Computed values

Ca3AuN [Pm-3m], +1.2% uniaxial strain along [001]; PET-MAD-S 1.6 (machine-learned potential); volume: 22.3 Å³ per atom [observed: unstrained Ca3AuN (Pm-3m): volume = 22.42 Å³/atom (diffraction)]